According to rev-vdW-DF2, B<sub>2</sub>OS<sub>2</sub> (P6<sub>3</sub>/mmc, no. 194) has an atomic volume of 12.9 A^3/atom. According to r²SCAN, the (112) facet of BaGa<sub>2</sub>Al<sub>2</sub> (I4/mmm, no. 139) has a surface energy of 0.74 J/m^2. At the r²SCAN level, SrGe<sub>2</sub>O<sub>5</sub> (Pnma, no. 62) shows a ρ<sub>calc</sub> of 4.41 g cm⁻³, an E<sub>compound</sub> − E<sub>competing</sub> phases of 59 meV per atom and a cohesive energy of the solid of 5.17 eV atom⁻¹. According to HSE06, MgMo<sub>6</sub>O<sub>12</sub> (R-3, no. 148) has a calculated band gap E<sub>g</sub> of 1.63 eV. At the r²SCAN level, Ni<sub>3</sub>PH (R-3c, no. 167) shows a calculated band gap E<sub>g</sub> of 0.00 eV. According to r²SCAN, La2BiO2 (I4/mmm) has a formation enthalpy of -2.94 eV atom⁻¹. At the r²SCAN level, NH<sub>4</sub>AlGeO<sub>4</sub> (Pna2<sub>1</sub>, no. 33) shows an E-modulus of 57 GPa. At the LDA level, MgPdS2 (C2/m) shows a bulk modulus B of 89 GPa. At the an independent-particle absorption spectrum (r²SCAN, shifted to HSE06's gap) level, LiMg<sub>11</sub>HgAu<sub>5</sub>Al<sub>6</sub>O<sub>24</sub> (P-1, no. 2) shows a calculated absorption onset relative to the band gap of 0.04 eV, a birefringence at 589 nm of 0.460 and a refractive index at a wavelength of 589 nm of 2.42. According to r²SCAN, YGaAl (P6<sub>3</sub>/mmc, no. 194) has a ρ<sub>calc</sub> of 4.97 g cm⁻³, an E<sub>compound</sub> − E<sub>competing</sub> phases of 15 meV per atom, a cohesive energy of the solid of 4.18 eV atom⁻¹ and a density of states at the Fermi energy of 0.28 per eV per atom. According to r²SCAN, HfTaCN (R-3m, no. 166) has a bulk modulus B of 300 GPa. According to r²SCAN, RbSn<sub>2</sub>P<sub>2</sub> (R-3m, no. 166) has a ρ<sub>calc</sub> of 4.64 g cm⁻³, an E<sub>compound</sub> − E<sub>competing</sub> phases of 32 meV per atom, a cohesive energy of the solid of 3.10 eV atom⁻¹ and a density of states at the Fermi energy of 0.30 per eV per atom. According to r²SCAN, SrBi<sub>2</sub>O<sub>4</sub> (C2/m, no. 12) has a calculated band gap E<sub>g</sub> of 3.19 eV. According to r²SCAN, Lu<sub>2</sub>SnS<sub>5</sub> (Imm2, no. 44) has a bulk modulus B of 46 GPa. According to Boltzmann equation in PET-MAD, on a structure that the potential relaxed and DFT didn't, Rb<sub>2</sub>WTeO<sub>6</sub> (Pnma, no. 62) (temperature: 300) has an average phonon linewidth-to-frequency ratio at 300 K from the Boltzmann transport equation with a machine-learned interatomic potential of 15.05 %. When Mg3As2 (phase not stated) is measured, the density is 3.148 g/cm³ (298 K, cubic). According to r²SCAN+rVV10, Mg<sub>3</sub>As<sub>2</sub> (Fdd2, no. 43) has a ρ<sub>calc</sub> of 3.23 g cm⁻³, an E<sub>compound</sub> − E<sub>competing</sub> phases of 64 meV per atom and a cohesive energy of the solid of 3.03 eV atom⁻¹. According to r²SCAN's bands fitted to HSE06's (with spin-orbit coupling), CSe<sub>2</sub> (Cmce, no. 64) has a bandgap of the input band structure (HSE06 with spin-orbit coupling, negative if the bands overlap) of 2.45 eV. According to r²SCAN, the (11-20) facet of BaFe<sub>3</sub>PtSb<sub>12</sub> (R-3, no. 148) (no spin) (remark: may be polar) has a surface energy of 0.99 J/m^2. At the r²SCAN+rVV10 level, Tl<sub>2</sub>CaTe<sub>2</sub> (R-3m, no. 166) shows a net magnetization of 0.00 μB per atom. At the r²SCAN level, Li<sub>2</sub>Ba<sub>3</sub>Mg<sub>2</sub>Ga<sub>8</sub>N<sub>12</sub> (Cm, no. 8) shows a ρ<sub>calc</sub> of 5.70 g cm⁻³ and a cohesive energy of the solid of 4.12 eV atom⁻¹. According to r²SCAN, delafossite CuInO2 (R-3m) has a ρ<sub>calc</sub> of 6.39 g cm⁻³, an E<sub>compound</sub> − E<sub>competing</sub> phases of 21 meV per atom and a cohesive energy of the solid of 4.32 eV atom⁻¹. According to GW (G0W0@r²SCAN), Cs<sub>2</sub>Te<sub>2</sub>S (Pnma, no. 62) (start: r²SCAN) has a calculated band gap E<sub>g</sub> of 2.33 eV. According to HSE06, CaPb4Se5 (I4/mmm) has a calculated band gap E<sub>g</sub> of 1.09 eV. According to HSE06, CrTiTaO6 (P312) has a calculated band gap E<sub>g</sub> of 3.58 eV. According to r²SCAN, for the best-conducting or the mean polarisation, Ta<sub>3</sub>SeS<sub>8</sub> (P2<sub>1</sub>/m, no. 11) has a lowest plasmon resonance energy (max-conductivity or avg. polarization) of 2.90 eV. According to Boltzmann equation in PET-MAD, on a structure that the potential relaxed and DFT didn't, Tl3AsTe3 (P213) (temperature: 300) has a wave-like tunneling fraction of κ<sub>L</sub> at 300 K from the Boltzmann transport equation with a machine learning potential of 53.35 %, a relative weight of the four-phonon channel in the scattering of phonons that carry heat, from MLIP-based Boltzmann transport at 300 K of 14.2 %, a phonon mean free path at 50% cumulative lattice thermal conductivity at 300 K (BTE, machine-learning potential) of 4.7 nm, a BTE-calculated a-axis lattice thermal conductivity κ<sub>L</sub> at T = 300 K using a machine learning potential (MLP) of 0.21 W/(m K), a b-axis lattice thermal conductivity at 300 K (machine-learned interatomic potential, phonon BTE) of 0.21 W/(m K) and a lattice thermal conductivity along [001] at 300 K obtained by solving the BTE with MLIP force constants of 0.21 W/(m K). According to r²SCAN, ordered Zr<sub>0.8</sub>Ti<sub>0.2</sub>N (I4/m, no. 87) has a net magnetization of 0.00 μB per atom. According to r²SCAN+rVV10, Li<sub>2</sub>In<sub>4</sub>AlAs<sub>3</sub>Se<sub>4</sub> (C2, no. 5) has an atomic volume of 25.9 A^3/atom. Experiment gives CaTaN2 (R-3m) a formation enthalpy of -643.7 kJ/mol (powder, high-temperature oxide melt drop solution calorimetry). At the r²SCAN level, CaTaN<sub>2</sub> (Fd-3m, no. 227) shows a formation enthalpy of -1.40 eV atom⁻¹. According to r²SCAN, LiMgCuGa (P6<sub>3</sub>mc, no. 186) has a net magnetization of 0.00 μB per atom. According to r²SCAN+rVV10, the (100) surface of V2O5 (P4) has a surface energy of 0.88 J/m^2. At the r²SCAN level, Mn<sub>3</sub>Fe<sub>4</sub>Co<sub>8</sub>Zn (Pm-3m, no. 221) shows a rigidity modulus of 109 GPa and an E-modulus of 273 GPa.